Simulation summary

Mn2Fe5AuN7 in R3m, rhombohedral by DFT-r2SCAN → density 6.67 g/cm³, energy above competing phases 86 meV/atom, cohesive energy 4.62 eV/atom, states at Fermi level 0.24 per eV per atom
hollandite TiO2 in I4/m, (110) surface, on: cation by r²SCAN+U → adsorption energy of H2O on a metal or metalloid ion -0.89 eV, adsorption energy of NH3 on a metal or metalloid ion -1.09 eV, adsorption energy of H2O on a metal or metalloid ion less that of NH3 0.21 eV
CoGe in Pnma, orthorhombic by DFT-r2SCAN → energy of formation -0.11 eV per atom
L12 YAl3 in Pm-3m by DFT-r2SCAN → energy of formation -0.45 eV per atom [experimental value: YAl3 (P63/mmc): formation enthalpy -186 kJ/mol, or -0.481 eV per atom (give or take 0.019, at 298 K, by high-temperature Calvet calorimetry)]